Simulation summary

| Compound | Space group | System | Theory | Remark | Result | observed |
|---|---|---|---|---|---|---|
| Ca$_{2}$Pd | #139 | - | PBEsol | without LO-TO splitting | highest Γ-point phonon frequency 211 cm-1 | - |
| Be$_{2}$CdS$_{2}$Se | #36 | - | r2SCAN | - | formation energy -1.01 eV atom⁻¹ | - |
| V2AuC | R-3m | - | r2SCAN | - | density 10.40 g/cm^3; mean nearest-neighbour distance 2.207 Å; lattice parameter a 2.942 Å; cell length c 19.87 Å; Au-site bond length averaged over the 12 nearest neighbours 2.881 Å | - |
| WO3 | Pnma | - | HSE12s+SOC | doubtful | calculated smallest direct gap 1.712 eV | WO3 (P21/c): smallest direct gap 3.5 eV (direct optical gap, photoelectrochemical) |
| Mg<sub>2</sub>Pb<sub>4</sub>SSe<sub>4</sub>Te | C2/m | - | r2SCAN | - | volume 27.0 Å³/atom | - |
| Mo2CuNi | Pmm2 | - | HSE06 | - | volume 13.1 Å³/atom | - |
| PtS | #131 | +2.25% shear strain between [001] and [100] | GFN1-xTB (tight binding) | doubtful: it relaxed to a cell whose proportions differ from the given one's by over 8% | E$_{strain}$ 0.519 meV atom⁻¹; shear stress 0.384 GPa | - |
| TiSn$_{2}$C$_{3}$ | #186 | - | PBEsol | - | static k value 17.9 | - |
| WIrGe | #216 | - | HISS+SOC | - | calculated band gap 0.00 eV | - |
| WP$_{2}$ | #12 | - | HSE06 | - | near-Fermi-level density of states (DOS, window half-width ≈ 0.2 eV) 0.185 states/eV per atom | - |
| MgZnSi2Sb4 | I-4 | - | PBEsol | doubtful | average electron effective mass 0.15 m_e | - |
| CdPbSn$_{2}$Te$_{4}$ | #10 | - | HSE06 | - | volume 31.7 Å³/atom | - |
| V2MoO8 | Cmm2 | - | r2SCAN | - | volume 13.1 Å³/atom | volume 13.18 Å³/atom (diffraction) |
| Nb$_{6}$IrAl | #200 | - | PET-OMat-S (machine-learned potential) | without LO-TO splitting | highest Γ-point phonon frequency 287 cm-1 | - |
| Ti$_{2}$Pt$_{2}$GeSi | #115 | +1.2% biaxial strain in the (001) plane | PBEsol | - | E$_{strain}$ 2.865 meV atom⁻¹; average in-plane stress (σ$_{xx}$ + σ$_{yy}$)/2 (tensile > 0) 2.431 GPa | - |
| Mo$_{2}$WTiSi$_{4}$ | #25 | - | MACE-MPA-0 (machine-learned potential) | doubtful: it relaxed to a cell whose proportions differ from the given one's by over 8% | volume 15.2 Å³/atom | - |
| L12 Ti$_{3}$Al | - | - | HISS | - | calculated band gap 0.00 eV | Ti3Al (P63/mmc): band gap 0 eV (metallic, no gap) |
| Ga$_{3}$AlP$_{2}$As$_{2}$ | #160 | +2% biaxial strain in the (11-20) plane | PBEsol | - | calculated band gap 0.75 eV | - |
| Au2ZnSiTe4 | I-4 | - | PBEsol | - | volume 28.6 Å³/atom | - |
| YOs2Al2B | P4/mmm | - | TM | - | formation energy -0.48 eV atom⁻¹ | - |
| BaAg$_{2}$Se$_{2}$ | #139 | - | DSH | - | calculated band gap 1.64 eV | - |
| layered hexagonal MgMoN$_{2}$ | - | +2.4% biaxial strain in the (11-20) plane | PET-OMat-S (machine-learned potential) | - | E$_{strain}$ 17.32 meV atom⁻¹; average in-plane stress (σ$_{xx}$ + σ$_{yy}$)/2 (tensile > 0) 11.61 GPa | - |
| Ag$_{2}$ZnGeTe$_{4}$ | #82 | - | HSE06 | - | calculated band gap 0.87 eV | - |
| Sc$_{2}$CuAgSn$_{2}$S$_{6}$ | #8 | +1% uniaxial strain along [100] | PBEsol | doubtful | mean electronic dielectric constant ε$_{∞}$ 12.20; long-wavelength refractive index n$_{∞}$ averaged over polarisation directions 3.492 | - |